Calculated properties

When W3VS8 in P-6m2 is calculated with LDA, the magnetic moment is 0.00 μ_B/atom.
When VCrO3 in R32, #155 is calculated with PBE0, the magnetic moment is 0.00 μ_B/atom.
We ran LDA on IrMo2ZrSi4 in Pm, #6 and found that its magnetic moment is 0.05 μ_B/atom.
We ran PBEsol on Na2MnCoAs2 in P-4m2 (+0.8% biaxial strain in the (110) plane) (remark: doubtful) and found that its magnetic moment is 0.25 μ_B/atom.
When MnAl in Pm-3m is calculated with PBE, the magnetic moment is 0.99 μ_B/atom.
We ran PBE on half-Heusler NiMnSb in F-43m (at 15 GPa) and found that its magnetic moment is 1.32 μ_B/atom. When NiMnSb (C1b, F-43m) at ambient pressure is measured, the saturation moment per atom is 1.3 μB.
We ran r2SCAN on L12 FePd3 in Pm-3m (+1.6% biaxial strain in the (110) plane) and found that its magnetic moment is 1.10 μ_B/atom. Measurements on unstrained FePd3 (Cu3Au type, Pm-3m) find a saturation moment per atom of 1.09 μB (0 K, ordered state).
When chromium(III) nitride (CrN) in I4/mmm, #139 (under biaxial strain of -2.4% in the (001) plane) is calculated with r2SCAN, the magnetic moment is 0.00 μ_B/atom.
When NaGdO2 in I41/amd (+2% biaxial strain in the (001) plane) is calculated with r2SCAN, the magnetic moment is 1.75 μ_B/atom.
We ran PBE on MnMgSe2 in Cm, #8 (under biaxial strain of +0.5% in the (001) plane) and found that its magnetic moment is 1.25 μ_B/atom.
When CoPt2Ni9 in P4/mmm is calculated with PBEsol, the magnetic moment is 0.72 μ_B/atom.
We ran LAK on CrTiCN in Cm (+1.2% uniaxial strain along [010]) and found that its magnetic moment is 0.00 μ_B/atom.
When FeNi in Pmmn, #59 (under biaxial strain of -1% in the (001) plane) is calculated with PBEsol, the magnetic moment is 1.55 μ_B/atom. Measurements on unstrained Fe0.5Ni0.5 (alloy, Fm-3m) find a saturation moment per atom of 1.69 μB (experimental value quoted from Swartzendruber et al.).
When Ti2WHfO8 in Cmmm, #65 (-3% [100] uniaxial strain, lateral dimensions fixed) is calculated with HSEsol, the magnetic moment is 0.17 μ_B/atom.
We ran PBE on NiFe7B4 in Amm2, #38 (at 10 gigapascals) and found that its magnetic moment is 1.04 μ_B/atom.
When B2 FeCo in Pm-3m, #221 (at 6 gigapascals) is calculated with LDA (VWN), the magnetic moment is 2.16 μ_B/atom. Measurements on FeCo (ordered CsCl type, Pm-3m) at ambient pressure find a saturation moment per atom of 2.5 μB (298 K, atomically ordered, approximate value).
When GaMn3Li2O8 in R-3m, #166 is calculated with r2SCAN, the magnetic moment is 0.57 μ_B/atom.
When GaPt9Eu2 in Cmmm, #65 is calculated with PBE+U, the magnetic moment is 0.00 μ_B/atom.
When Fe3Ni2 in P4/mmm (-1.2% biaxial strain in the (001) plane) is calculated with PBE, the magnetic moment is 1.74 μ_B/atom. In the lab, unstrained Fe0.6Ni0.4 (alloy, Fm-3m) shows a saturation moment per atom of 1.82 μB.
When Ca3Mn4Pb4 in I-42m is calculated with PBE, the magnetic moment is 0.00 μ_B/atom.
We ran PBE on Ni2Nb4C in Fd-3m, #227 and found that its magnetic moment is 0.00 μ_B/atom.
When AlZnCuMn in P4mm, #99 is calculated with PBE, the magnetic moment is 0.60 μ_B/atom.
We ran PBE on a 2D slab of vanadium(IV) selenide (VSe2) (under an in-plane biaxial strain of +1.6%) (remark: not the ground state) and found that its magnetic moment is 0.25 μ_B/atom.
We ran LDA on CoRh in R-3m, #166 and found that its magnetic moment is 0.68 μ_B/atom.
We ran PBEsol on NbTiCrN3 in P3m1, #156 (under biaxial strain of -3% in the (0001) plane) and found that its magnetic moment is 0.36 μ_B/atom.
We ran r2SCAN on NiMnF4 in Cmmm, #65 (-2.4% uniaxial deformation along [100]) and found that its magnetic moment is 0.50 μ_B/atom.
When V4Mn3SrO12 in C2/m, #12 is calculated with r2SCAN, the magnetic moment is 0.25 μ_B/atom.
When PtCoPd in I4mm is calculated with LAK, the magnetic moment is 0.88 μ_B/atom.
When Mn2Ir3Ni3 in P4mm is calculated with PBE, the magnetic moment is 0.80 μ_B/atom.
We ran LDA (VWN) on Co2PdFe in P4/mmm, #123 and found that its magnetic moment is 1.57 μ_B/atom.
We ran r2SCAN on MnBPO5 in P3_121, #152 and found that its magnetic moment is 0.21 μ_B/atom.
We ran PBE on Fe2Co4ZnSi in R-3m and found that its magnetic moment is 1.25 μ_B/atom.